| Crystal | Symmetry | System | experimental value | Method | Remark | Result |
|---|---|---|---|---|---|---|
| Mn2CrAl | Fm-3m | (110) surface | - | r2SCAN | - | work function 4.57 eV |
| tetragonal Hf3Au4Sn4(102) | I-42m | - | - | r2SCAN | - | surface formation energy 1.38 J/m^2 |
| monoclinic Lu2Sc4WN8 | C2/m | - | - | LDA | - | bulk modulus 196 GPa |
| trigonal Cs2Sc4S5(0001) | P-3m1 | - | - | r2SCAN+rVV10 | - | surface formation energy 0.12 J/m^2 |
| CdI2-type MgCl2 | - | - | - | a hybrid's calculation of manganese's light (HSE06 ΔSCF on r2SCAN+U's structure, scaled to measurement) | - | photon energy of Mn(II) emission 1.91 eV |
| tetragonal CsMgSb | P4/nmm | - | - | r2SCAN+rVV10 | - | formation energy from the elements -0.76 eV per atom |
| orthorhombic Ag2SiS3 | Cmc21 | - | - | r2SCAN+rVV10 | - | bulk modulus 58 GPa |
| orthorhombic K2CuZnAlTe4 | I222 | - | - | r2SCAN+rVV10 | - | computed band-gap energy 1.98 eV |
| tetragonal SiSe2 | P42/nmc | - | SiSe2 (phase not stated): formation enthalpy = -177.6 kJ/mol (single crystal, 298.15 K, fluorine combustion calorimetry) | HSE06+D3 | - | formation energy from the elements -0.46 eV per atom |
| tetragonal Sr10Ca2Ga4Al10O32Te | I-4 | - | - | HSE06 | - | computed direct gap Eg^dir 2.59 eV; computed Eg (with SOC) 2.40 eV |
| triclinic Tl2Mg12Zn12Te13Se13(111) | P1 | - | - | r2SCAN | may be polar | surface formation energy 0.47 J/m^2 |
| monoclinic Ag5Al25Se2S38 | C2 | H_{i} center | - | r2SCAN, against HSE06's band edges | - | donor ionisation energy (EC − ED) 0.95 eV; acceptor level position above Ev 1.20 eV; depth of the deepest CTL from the closest band edge 0.95 eV; formation energy of interstitial H⁺ with the Fermi level at the valence band maximum 0.81 eV |
| orthorhombic InAlSb2 | Pna21 | H_{i} center | - | the study of a defect (r2SCAN+rVV10, against HSE06's band edges) | - | formation energy of the defect with the Fermi level at mid-gap, under growth conditions that favour it 1.65 eV |
| trigonal Sb8Te(01-13) | P-3m1 | - | - | r2SCAN+D4 | - | work function 4.28 eV |
| rhombohedral Pd3PtAs8 | R-3 | - | - | r2SCAN+rVV10 | - | magnetic moment 0.00 Bohr magnetons per atom |
| CuAu4 | R-3m | (01-18) surface | Cu0.2Au0.8 (alloy): mean surface energy = 1.14 J/m² (1123 K) | r2SCAN | - | surface formation energy 0.97 J/m^2 |
| triclinic AgMo2O7 | P-1 | - | - | r2SCAN+U | - | ρ 4.43 g/cc; energy above the lowest-energy combination of other phases 50 meV/atom |
| Al4Sb3As | Pmn21 | (010) surface | - | r2SCAN+rVV10 | - | surface formation energy 0.71 J/m^2 |
| orthorhombic Si5Se2S8 | Ibam | - | - | r2SCAN+rVV10 | - | average volume per atom 25.0 Å³ per atom |
| monoclinic RbSc3Ta2Te2O16 | P2/c | - | - | r2SCAN | - | G-modulus 51 GPa; E-modulus 134 GPa |
| SrLa7Al8O24 | Pm-3m | (11-23) surface | - | r2SCAN | - | surface formation energy 1.66 J/m^2 |
| SO2 | Aea2 | - | SO2 (phase not stated): density = 1.928 g/cm³ (82 K) | r2SCAN | - | ρ 1.93 g/cc; energy above the lowest-energy combination of other phases -45 meV/atom; cohesive energy per atom 3.92 eV per atom |
| orthorhombic SrTm2O4 | Cmcm | - | - | HSE06 | 4f levels left out | computed direct gap Eg^dir 4.87 eV; computed Eg (with SOC) 4.79 eV |
| rhombohedral CsAcTe2 | R-3m | - | - | r2SCAN+rVV10 | - | magnetic moment 0.00 Bohr magnetons per atom |